How well do first-principles methods describe ZnV2O4 (I41/amd)?

Lattice constant a. Measurements give 5.953 Å (1.8 K, neutron powder diffraction). Calculations give 5.84 Å with DFT-PBEsol and 5.913 Å with DFT-PBE.

Lattice constant c. Experiment gives 8.374 Å (1.8 K, neutron powder diffraction). Calculations give 8.535 Å with DFT-PBE and 8.382 Å with DFT-PBEsol.